Computed values

With PBE+D3(BJ), we obtain for BiSbSeTe2 [R3m] (+2.4% biaxial strain parallel to (0001)) an energy relative to the unstrained cell of 7.673 meV/atom and a mean in-plane stress, positive in tension of 1.634 GPa. With DFT (PBE), we obtain for Zr2TiNiSi4 [Pm] (-1.5% biaxial strain parallel to (100)) a density of states within about 0.2 eV of the Fermi level of 0.520 states/eV per atom, an energy relative to the unstrained cell of 4.823 meV/atom and a mean in-plane stress, positive in tension of -3.294 GPa. With DFT-LDA, we obtain for a sheet of TaWS4 a density of states within about 0.2 eV of the Fermi level of 0.411 states/eV per atom. With DFT (PBE), we obtain for rutile HfO2 [P42/mnm] a hole mass (harmonic mean over directions) of 2.056 m_e, a shear modulus (Hill average) of 104.4 GPa, a Young's modulus (Hill average) of 269.3 GPa, an elastic constant C11 of 269.1 GPa and an elastic constant C12 of 183.8 GPa. When HfO2 (P21/c) is measured, the shear modulus is 109.2 GPa (powder, sonic resonance at room temperature). When HfO2 (monoclinic, P21/c) is measured, the Young's modulus is 240 GPa (298 K).